First-principles data

HSE06 hybrid DFT run on Au4Si, slab model of the (110) surface, thickness ~8 Å, Cd replacing the outermost Au atoms finished: computed band gap = 0.00 eV
r2SCAN meta-GGA run on Cd4HgTe5 in I-4m2 finished: computed band gap = 0.77 eV [experiment: Cd4HgTe5 (alloy, F-43m): band gap 1.05 eV (300 K, optical transmission)]